Compound; Space group; Case; Method; Cell volume per atom [A^3/atom]; lab value
Nb3Sb; Pm-3n; +1.2% biaxial strain in the (110) plane; PET-MAD-S 1.6 (machine-learned potential); 18.8; unstrained Nb3Sb (Pm-3n): volume 18.19 Å³/atom (diffraction)
RaMgPH; P3m1; +0.5% (0001) biaxial strain; DFT-PBEsol; 21.9; -